InGeS3 in P-31m, sheet, 2 layers
functional: HSE06+D3
computed band gap E$_g$: 2.47 eV

MnPdTe in R3m, Cd-for-Mn substitution, 1 of 8 replaced
functional: HSE12s
total magnetic moment per cell: 5.002 μ_B
maximum atom-resolved spin moment: 4.635 μ_B

Mn$_3$B$_2$ in P4/mbm, (101)-oriented surface, 3.8 Å thin film
functional: DFT-PBEsol
remark: doubtful
surface energy per unit area: 3.57 J/m^2

RbKAuAs in Ama2
functional: hybrid DFT (HSE06)
remark: doubtful: it includes the strain energy of another functional's geometry
E$_f$: -0.53 eV per atom

MgGeN$_2$ in I-42d
functional: DFT-PBEsol
lowest ω$_{opt}$(Γ) (< 0 if imaginary): 248.8 cm^-1

TaTi$_2$Sn$_2$Se$_{10}$ in P3m1, neutral Sn vacancy (site 1 of 2), 45-atom host supercell, chemical potentials taken from the elemental phases
functional: HSE06+D3(BJ)
remark: doubtful: it includes the strain energy of another functional's geometry
formation energy: 5.46 eV

NaH$_2$I in P2$_1$/m, nanosheet, number of layers: 3
functional: N12
computed E$_g$^dir: 4.345 eV

Cs$_6$AgAu$_3$I$_2$ in C2
functional: hybrid DFT (HSE06)
harmonic average of the effective mass of holes over crystal directions: 2.343 m_e
enthalpy of mixing ΔH$_{mix}$ from the C2/c end members Cs$_3$Au$_2$I and Cs$_3$Ag$_2$I: 0.776 meV atom⁻¹

K$_3$YB$_2$O$_6$ in Pnnm, S-for-O substitution (site 2 of 2), 1 of 24 replaced
functional: DD-RSH-CAM
computed maximum bandgap in the neighbourhood of the Fermi energy: 6.568 eV
computed E$_{gap}$ (HOMO-LUMO): 6.568 eV

Cr$_2$Fe$_5$ in I4/mmm, (101)-oriented surface, 8.4 Å thin film
functional: v2-sregTM
remark: doubtful
net spin moment: 1.96 μB per atom

Ta$_4$GaGeC$_2$ in P-6m2
functional: DFT-PBEsol
mean atomic volume: 14.0 Å³/atom

ilmenite ZnSnO$_3$, Sc-for-Sn substitution, 12.5% Sc substitution
functional: DFT (r2SCAN)
computed maximum bandgap in the neighbourhood of the Fermi energy: 2.325 eV
computed E$_{gap}$ (HOMO-LUMO): 0.000 eV
lab value: undoped ZnSnO3 (R-3): band gap = 3.7 eV (powder, optical absorption)

Sr$_2$MgZnBi$_4$ in I-4m2, (100)-oriented surface, 11.4 Å thin film
functional: hybrid DFT (HSE06)
remark: doubtful: it includes the strain energy of another functional's geometry
surface energy per unit area: 0.59 J/m^2

Pb4SnS3Se2 in Cm, (010) surface, 8.4 Å film
functional: r2SCAN+rVV10
remark: doubtful: it includes the strain energy of another functional's geometry
surface energy per unit area: 0.41 J/m^2

Nb$_2$NiAl$_3$ in P6$_3$/mmc
functional: DFT-PBEsol
E$_f$: -0.52 eV per atom

Hf3Pt2NiAl3 in P31m, neutral Pt vacancy, 27-atom cell
functional: DFT-PBEsol
density of states N(E) averaged over approximately E$_F$ ± 0.4 eV: 0.413 states/eV per atom

KNa$_2$P in Pmmn, (010)-oriented surface, 16.0 Å thin film
functional: HSE12
computed E$_g$^dir: 1.112 eV

InGa$_5$TeSe$_5$ in Cm, nanosheet, 1L
functional: HSE06+D3
cleavage energy E$_{cl}$: 0.18 J/m^2

Ir2CoNiAl4 in P4/mmm, neutral O interstitial, 32-atom cell
functional: DFT (r2SCAN)
density of states N(E) averaged over approximately E$_F$ ± 0.4 eV: 0.275 states/eV per atom
degree of spin polarisation around E$_F$: 17.29 %
total magnetic moment per cell: 3.697 μ_B
maximum atom-resolved spin moment: 1.105 μ_B

Y$_6$ScInN$_8$ in P2/m, C-for-N substitution (site 4 of 4), 6.25% C substitution
functional: r2SCAN0
remark: doubtful: a hybrid seldom loses a moment, so this one has probably kept a false state from its start
computed maximum bandgap in the neighbourhood of the Fermi energy: 1.131 eV
computed E$_{gap}$ (HOMO-LUMO): 0.000 eV
total magnetic moment per cell: 0.001 μ_B
maximum atom-resolved spin moment: 0.001 μ_B

CuHg$_2$BS$_4$ in I-4, (100)-oriented surface, 5.4 Å thin film
functional: hybrid DFT (HSE06)
computed band gap E$_g$: 2.97 eV

Ra$_2$AuO$_3$ in Immm
functional: DFT-PBEsol
density of states N(E) averaged over approximately E$_F$ ± 0.2 eV: 0.074 states/eV per atom
G$_{VRH}$: 33.77 GPa
isotropic Young's modulus in the Voigt–Reuss–Hill (VRH) scheme: 88.93 GPa
VRH Poisson's ratio: 0.317
polycrystalline longitudinal sound velocity: 3.547 km/s
transverse sound velocity v$_t$ of the polycrystalline aggregate: 1.836 km/s

Nb$_2$Mn$_3$Pt in R-3m, Ni-for-Pt substitution, 1 of 4 replaced
functional: DFT (r2SCAN)
unit-cell edge length a: 4.721 Å
c lattice constant: 12.66 Å
⟨d$_{NN}$⟩ (dopant site, 12-fold coordination): 2.607 Å
ΔV/V (per-atom volumes): -1.744 %

Ca$_3$Ag$_2$Al$_7$ in R-3m, Cd-for-Ag substitution, 1 of 8 replaced
functional: r2SCAN+SOC
density of states N(E) averaged over approximately E$_F$ ± 0.4 eV: 0.356 states/eV per atom